First-principles data

BEEF-vdW predicts that PdV₂ (space group Fmmm) has an average volume per atom of 14 Å3/atom.
r2SCAN predicts that Bi₂ScKO₆ (space group R3) has an average volume per atom of 15 Å3/atom.
r2SCAN gives CrMn2Pd (space group Fm-3m) an average volume per atom of 16 Å3/atom.
PBEsol gives CaGa4O7 (space group C2/c) (+0.5% uniaxial strain along [010]) an average volume per atom of 14 Å3/atom. Experiment gives unstrained CaGa4O7 (C2/c) a volume of 13.36 Å³/atom (diffraction).
HSE06 predicts that Bi₄Cu₂Mg₂Ba₃ (space group P3̄m1) has an average volume per atom of 32 Å3/atom.
LDA predicts that C₄H₆Cl₁₀Ge₄ (space group P1̄) (-1% uniaxial strain along [010]) has an average volume per atom of 17 Å3/atom.
r2SCAN predicts that Ag₃PdSr₄ (space group R3̄m) has an average volume per atom of 28 Å3/atom.
PBEsol gives ZrYSbO₆ (space group P312) an average volume per atom of 13 Å3/atom.
PBEsol predicts that Hf2Pt3Cu3 (space group Pmmm) has an average volume per atom of 15 Å3/atom.
GFN1-xTB (tight binding) predicts that Al₅P₄Sb (space group R3m) has an average volume per atom of 22 Å3/atom.
HSE06 predicts that SnSi₃O₈ (space group C2) has an average volume per atom of 17 Å3/atom.
r2SCAN gives Cr₄WNb₅ (space group P4/mmm) an average volume per atom of 15 Å3/atom.
WC gives copper aluminum disulfide (space group P4₂/m) (remark: doubtful: it relaxed to a cell whose proportions differ from the given one's by over 8%) an average volume per atom of 21 Å3/atom. Experimentally, CuAlS2 (I-42d) has a volume of 18.38 Å³/atom (diffraction).
HSE06 gives BiMgKI₆ (space group P312) an average volume per atom of 45 Å3/atom.
PET-OMAD-S (machine-learned potential) predicts that SnRb₂Br₂I₂ (space group I4/mmm) has an average volume per atom of 43 Å3/atom.
SCAN gives GaNiPt₂ (space group P4/mmm) an average volume per atom of 13 Å3/atom.
HISS predicts that RuCu3Al3 (space group R3m) has an average volume per atom of 14 Å3/atom.
PBEsol predicts that OsMnBaO₆ (space group P312) (remark: doubtful) has an average volume per atom of 14 Å3/atom.
r²SCAN+D3(BJ)-ATM gives In₃Y₆O₂ (space group I4/mmm) (+1.6% biaxial strain in the (001) plane) an average volume per atom of 25 Å3/atom.
PET-MAD-S 1.6 (machine-learned potential) gives Pb₃SnS₂SeTe (space group I4mm) an average volume per atom of 30 Å3/atom.
HSE06+D3 gives C₆H₁₂S₂ (space group P1̄) an average volume per atom of 10 Å3/atom.
HSEsol predicts that WTa₂Ge₂ (space group P4/mbm) has an average volume per atom of 16 Å3/atom.
rev-vdW-DF2 gives C₅N₄ (space group R3c) an average volume per atom of 14 Å3/atom.
HSE06+D3 gives benzene chromium tricarbonyl (space group P2₁/m) (at 2 GPa) an average volume per atom of 10 Å3/atom. As measured, C9H6CrO3 (P21/m) at ambient pressure has a volume of 11.10 Å³/atom (100 K, diffraction).
PBEsol gives Ir₂UGe₂ (space group I4/mmm) (+3% biaxial strain in the (001) plane) (remark: not the ground state) an average volume per atom of 18 Å3/atom.
r²SCAN+D3(BJ) predicts that bismuth germanate (space group I4/mmm) (+4.5% uniaxial strain along [110]) has an average volume per atom of 12 Å3/atom. In the lab, unstrained Bi4Ge3O12 (I-43d) shows a volume of 15.34 Å³/atom (diffraction).
r²SCAN+D3(BJ) predicts that Ge₃S₄Te₂ (space group P3m1) (+0.5% biaxial strain in the (0001) plane) has an average volume per atom of 22 Å3/atom.
PBEsol predicts that LiBrI₆ (space group R3̄m) has an average volume per atom of 44 Å3/atom.
PBEsol predicts that MoW₂Ta₃ (space group Cmmm) (+1% biaxial strain in the (100) plane) has an average volume per atom of 17 Å3/atom.
optB86b-vdW gives Ir₂FeMo (space group P4/mmm) (-1.2% uniaxial strain along [001]) an average volume per atom of 14 Å3/atom.
r2SCAN predicts that magnesium orthogermanate (space group I4/mmm) (at 16 GPa) has an average volume per atom of 9 Å3/atom. Measurements on Mg2GeO4 (Fd-3m) at ambient pressure find a volume of 10.01 Å³/atom (diffraction).
BLYP gives Sn₂Ir (space group Fm3̄m) an average volume per atom of 24 Å3/atom. Experiment gives it a volume of 21.22 Å³/atom (diffraction).